MnCo4Pd [P2/m]; PBEsol; average volume per atom 11.6 Å3/atom
AuAgPd₂In₂ [P3m1], +3% biaxial strain in the (0001) plane; PET-OMat-S (machine-learned potential); average volume per atom 18.7 Å3/atom
GaGeBi₂ [Fm3̄m]; r2SCAN; average volume per atom 25.1 Å3/atom
PbSi6C3Ge4 [R3m]; GFN1-xTB (tight binding); average volume per atom 18.5 Å3/atom
GeBi2Te4 [I-4m2]; r2SCAN; average volume per atom 33.6 Å3/atom; vs lab value: GeBi2Te4 (R-3m): volume = 29.61 Å³/atom (diffraction)
NaLiV₂Se₃S [C2/m], +1.5% biaxial strain in the (001) plane; PBEsol; average volume per atom 17.2 Å3/atom
ScMn₂Sn₂ [I4/mmm]; MACE-MPA-0 (machine-learned potential) (remark: not the ground state); average volume per atom 19.9 Å3/atom
YHBrI [P3̄m1]; LDA; average volume per atom 22.6 Å3/atom